Q: What does DFT (PBEsol) give for orthorhombic MnCoNi₂ (Pmmm) (-1% [001] uniaxial strain)?
A: The unit-cell edge length a is 2.460 Å, the lattice constant b is 3.524 Å, the cell length c is 4.891 Å, the theoretical density is 9.058 g/cc, the ⟨dNN⟩ is 2.422 Å and the min. Co–1NN distance is 2.446 Å.

Task: estimate the PBE+U result for trigonal TiO₂ (P3₁21) (+1% [112̄0] uniaxial strain).
Answer: average electron effective mass 1.44 m_0
In experiments on unstrained TiO2 (anatase, I41/amd), the electron mass is 1 m_e (approximate).

Task: estimate the DFT (PBEsol) result for a two-dimensional crystal of RuPd₄AlI₂ (in-plane εxx = εyy = +3%).
Answer: work function 4.77 eV

Q: What does optB88-vdW give for tetragonal TiAg₂ (I4/mmm) (at a pressure of 9 GPa)?
A: The N(E) within ~0.2 eV of EF is 1.048 states/eV per atom and the Fermi-surface average of vF is 3.787 10⁵ m/s.

Task: estimate the vdW-DF-cx result for tetragonal SrPbRu₂O₆ (I4̄2m) (+2.4% (100) biaxial strain).
Answer: N(E) within ~0.2 eV of EF 0.590 states/eV per atom, spin polarization around the Fermi energy -24.90 % and maximum site-projected spin moment 1.086 μ_B

Task: estimate the MACE-MPA-0 (machine-learned potential) result for Hf3TiO8 (P4/mmm).
Answer: E_f -3.46 eV/atom

Task: estimate the DFT (PBEsol) result for body-centered cubic Co.
Answer: volume per atom 10.5 Å3/atom
Measurements on Co (Fm-3m) find a volume of 11.13 Å³/atom (diffraction).

Q: What does DFT (PBE) give for orthorhombic MgHgF₄ (Cmmm)?
A: The ε(0) is 8.5.

Q: What does DFT (r2SCAN) give for monoclinic MgZnO₂ (Cm) (+3% [001] uniaxial strain) (remark: doubtful: it includes the strain energy of another functional's geometry)?
A: The energy relative to the unstrained structure is 7.766 meV atom⁻¹.

Q: What does rigid-ion Morse (force field) give for tetragonal Mg₄GeSiO₈ (I4̄)?
A: The lowest optical-branch frequency at the BZ center (negative for an imaginary mode) is 115.8 cm⁻¹.

Q: What does GFN1-xTB (tight binding) give for a two-dimensional crystal of WMoS₄ (uniaxially strained in-plane by +0.75%, normal to a shortest lattice vector)?
A: The mh* (harmonic average over directions) is 1.135 m_0, the energy relative to the unstrained structure is 0.494 meV atom⁻¹ and the uniaxial stress (tension positive) is 0.684 N/m.

Q: What does DFT (PBEsol) give for trigonal AgCu₂Al (P3m1) (at a pressure of 2.5 GPa)?
A: The volume per atom is 13.3 Å3/atom.

Task: estimate the DFT (PBE) result for tetragonal NaLaSn₂O₆ (P4/mmm) (remark: without LO-TO splitting).
Answer: highest optical phonon frequency at Γ 733 cm⁻¹

Task: estimate the EAM (force field) result for hexagonal close-packed Re (-0.75% (0001) biaxial strain).
Answer: volume per atom 14.6 Å3/atom
Experiment gives unstrained Re (P63/mmc) a volume of 14.71 Å³/atom (diffraction).

Task: estimate the DFT (r2SCAN) result for hexagonal Pt₄GeSi (P6̄m2) (remark: doubtful: it includes the strain energy of another functional's geometry).
Answer: E_f -0.31 eV/atom

Task: estimate the PET-OMat-S (machine-learned potential) result for WHf2SiO8 (Pm) (remark: without LO-TO splitting).
Answer: highest optical phonon frequency at Γ 843 cm⁻¹

Q: What does PBE0 give for monoclinic CaLa₂TiO₆ (P2₁/c)?
A: The computed direct band gap is 5.802 eV.

Task: estimate the MACE-MPA-0+D3(BJ) (machine-learned potential) result for tetragonal TaVO₅ (I4mm).
Answer: volume per atom 17.4 Å3/atom
In experiments on TaVO5 (Pnma), the volume is 16.19 Å³/atom (diffraction).

Task: estimate the PET-OMat-S (machine-learned potential) result for RbNbN2 (R-3m).
Answer: E_f -0.56 eV/atom

Q: What does DFT (PBE) give for rhombohedral LuGaAl₂O₆ (R3) (remark: doubtful: it includes the strain energy of another functional's geometry)?
A: The E_f is -2.73 eV/atom.

Q: What does HSE03 give for a two-dimensional crystal of Sn₂SSe (lattice parameters set to Pb₂SSe values) (remark: doubtful: the k-points may have missed a band edge, or a crossing of bands)?
A: The computed energy gap is 1.39 eV.

Task: estimate the DFT (PBE) result for a two-dimensional crystal of LaI₂.
Answer: N(E) within ~0.2 eV of EF 0.382 states/eV per atom

Task: estimate the DFT (LDA) result for a two-dimensional crystal of InBCO (remark: doubtful).
Answer: CBM depth below vacuum 7.13 eV

Q: What does MACE-MPA-0 (machine-learned potential) give for CaC2-type LaC₂ (+0.8% [001] uniaxial strain)?
A: The lowest optical-branch frequency at the BZ center (negative for an imaginary mode) is 258.4 cm⁻¹.

Q: What does PET-OMat-S (machine-learned potential) give for trigonal SiSe₂ (P3̄m1) (remark: doubtful: it includes the strain energy of another functional's geometry)?
A: The E_f is -0.30 eV/atom.
As measured, SiSe2 (Ibam) has a formation enthalpy of -180 kJ/mol, or -0.61 eV/atom (298 K, thermochemical tables).

Q: What does DFT (r2SCAN) give for orthorhombic Mg₂SnSe₃ (Immm)?
A: The E_f is -1.05 eV/atom.

Task: estimate the DFT (LDA) result for trigonal Zn₄Se₃Te (P3m1) (remark: without LO-TO splitting).
Answer: highest optical phonon frequency at Γ 246 cm⁻¹

Q: What does DFT (PBE) give for orthorhombic TiCoSi (Pnma) (-1.5% [010] uniaxial strain)?
A: The energy relative to the unstrained structure is 2.006 meV atom⁻¹ and the uniaxial stress (tension positive) is -2.960 GPa.

Q: What does DFT (r2SCAN) give for rhombohedral InGaZnO₄ (R3m) (+1.5% equibiaxial strain in (0001), other strain components zero)?
A: The energy relative to the unstrained structure is 6.703 meV atom⁻¹ and the mean biaxial stress (tension positive) is 5.823 GPa.

Q: What does PET-OMat-S (machine-learned potential) give for trigonal TaVN₂ (P3m1) (-2% [0001] uniaxial strain)?
A: The energy relative to the unstrained structure is 7.146 meV atom⁻¹ and the uniaxial stress (tension positive) is -10.64 GPa.

Task: estimate the DFT (LDA) result for tetragonal PbTiO₃ (P4mm) (+3.6% equibiaxial strain in (001), other strain components zero).
Answer: computed energy gap 1.60 eV

Task: estimate the SevenNet-l3i5 (machine-learned potential) result for tetragonal MnCo₃ (P4/mmm).
Answer: bulk modulus K 473 GPa